Simulation summary

Mo₆Te₆Zn (C2) by r2SCAN+rVV10 => volume per atom 25.4 Å³ per atom
Au₃Ca₄In (Pmm2) by DFT-r2SCAN => volume per atom 26.4 Å³ per atom
CaCu (R3̄m) by r2SCAN+rVV10 => volume per atom 26.2 Å³ per atom
BaO₆Ti₄ (Pmm2) by r2SCAN+U => volume per atom 12.2 Å³ per atom
tantalum ditelluride (TaTe₂) (P6̄m2) by r2SCAN+rVV10 => volume per atom 27.6 Å³ per atom [measured: TaTe2 (C2/m): volume 26.32 Å³/atom (diffraction)]
Y8CuSe4S3 (R-3m) by DFT-r2SCAN => volume per atom 22.9 Å³ per atom
C₉H₁₀ (P2₁/c) by r2SCAN+rVV10 => volume per atom 8.6 Å³ per atom [measured: volume 9.43 Å³/atom (180 K, diffraction)]
AsCdFe₂O₄ (C2/c) by r2SCAN+U => volume per atom 12.0 Å³ per atom
O₄Pd₂Rh (C2/m) by DFT-r2SCAN => volume per atom 11.1 Å³ per atom
HfMgPt₂ (Fm3̄m) by DFT-r2SCAN => volume per atom 17.0 Å³ per atom
AlO₉Sr₃V₂ (P3̄m1) by r2SCAN+U => volume per atom 11.1 Å³ per atom
Ga₅Rh₆Si (Immm) by DFT-r2SCAN => volume per atom 13.4 Å³ per atom
AgRhIrO6 (P-31c) by DFT-r2SCAN => volume per atom 11.8 Å³ per atom
InPdSr (Pbcm) by DFT-r2SCAN => volume per atom 25.6 Å³ per atom
Sr3Zn11 (Immm) by DFT-r2SCAN => volume per atom 19.8 Å³ per atom
Ti2Ni4GaAl (P4/mmm) by DFT-r2SCAN => volume per atom 12.4 Å³ per atom
AsBa₂Ge₂In₂ (C2/m) by DFT-r2SCAN => volume per atom 31.0 Å³ per atom
KSmSiSe4 (P21) by r2SCAN+rVV10 => volume per atom 27.9 Å³ per atom
HfPt₅Zn₂ (I4/mmm) by DFT-r2SCAN => volume per atom 15.2 Å³ per atom
YAgGe (F-43m) by DFT-r2SCAN => volume per atom 22.7 Å³ per atom
BaGaPt₂Si (P4/nmm) by DFT-r2SCAN => volume per atom 20.3 Å³ per atom
HfRh₄Sc₅ (P4/mmm) by DFT-r2SCAN => volume per atom 17.9 Å³ per atom
Sr5Cr2N7 (P-1) by DFT-r2SCAN => volume per atom 16.2 Å³ per atom
Ag₂CaSn₃ (Immm) by DFT-r2SCAN => volume per atom 24.4 Å³ per atom